compound & space group & system & experiment & method & remark & ε(0) \\
\hline
ordered Zn$_{0.25}$Mg$_{0.75}$Se$_{0.25}$Te$_{0.25}$S$_{0.5}$ & Pmm2, no. 25 & - & - & r²SCAN & - & 7.6 \\
KRb2Cu3As2 & R-3m & - & - & PBEsol & - & 13.8 \\
K$_{2}$Cd$_{2}$F$_{4}$BrCl & I4mm, no. 107 & - & - & r²SCAN & - & 5.3 \\
MgCdZnS$_{3}$ & R3m, no. 160 & under uniaxial strain of -1% in the [11-20] direction & - & r²SCAN & - & 8.0 \\
BaSrMgAs$_{2}$ & Cm, no. 8 & - & - & PBEsol & doubtful & 16.7 \\
tetragonal SrHfO$_{3}$ & I4/mcm, no. 140 & under biaxial strain of +1.5% in the (110) plane & unstrained SrHfO3 (Pnma): static permittivity 28 (single crystal) & r²SCAN & doubtful: two programs disagree under PBEsol & 39.3 \\
Ca$_{3}$Ga$_{2}$O$_{6}$ & I4/mmm, no. 139 & 6 GPa & - & r2SCAN+D3(BJ)-ATM & - & 23.6 \\
SrCu$_{2}$O$_{2}$ & I4$_{1}$/amd, no. 141 & under uniaxial strain of +1% in the [001] direction & - & r2SCAN+D4 & - & 12.9 \\
Be$_{2}$Zn$_{3}$S$_{4}$Se & I-4m2, no. 119 & - & - & PBEsol & - & 8.5 \\
Na$_{2}$TlGaSe$_{6}$ & Cm, no. 8 & - & - & PBEsol & doubtful & 52.0 \\
Li$_{2}$BF$_{5}$ & I4$_{1}$/amd, no. 141 & - & - & PBEsol & - & 5.9 \\
Sr$_{3}$BrCl$_{5}$ & Amm2, no. 38 & - & - & PBEsol & - & 9.8 \\
NbFeAs & F-43m, no. 216 & - & - & PBEsol & - & 40.5 \\
Rb2Li2CaZnSe4 & C222 & - & - & r²SCAN & - & 9.9 \\
LaHfNO$_{2}$ & I2$_{1}$2$_{1}$2$_{1}$, no. 24 & - & LaHfNO2 (Pnma): static permittivity 30 & r2SCAN+D3(BJ) & - & 41.4 \\
ordered Rb$_{0.5}$K$_{1.5}$O & P-4m2, no. 115 & - & - & PBEsol & - & 9.3 \\
SrTiO3 & R-3 & - & SrTiO3 (perovskite, Pm-3m): static permittivity 300 (298 K) & r2SCAN+D3(BJ)-ATM & - & 16.2 \\
Sr$_{3}$SeTe$_{2}$ & C2/m, no. 12 & - & - & r²SCAN & - & 10.6 \\
CdAl4Sb4S & R3m & - & - & PBEsol & doubtful & 13.0 \\
RbCaH$_{2}$F & P4/mmm, no. 123 & under uniaxial strain of -0.8% in the [100] direction & - & PBEsol & - & 12.5 \\
ordered In$_{0.25}$Ga$_{0.75}$P & Pmm2, no. 25 & - & - & r²SCAN & - & 11.8 \\
K$_{3}$RbCdAs$_{2}$ & R3m, no. 160 & - & - & r2SCAN+D3(BJ)-ATM & doubtful & 7.9 \\
CaIn$_{2}$PbI$_{6}$ & R3, no. 146 & - & - & r²SCAN & - & 15.5 \\
ordered Hg$_{0.25}$Mg$_{0.75}$Te$_{0.75}$Se$_{0.25}$ & R3m, no. 160 & - & - & PBEsol & doubtful & 10.9 \\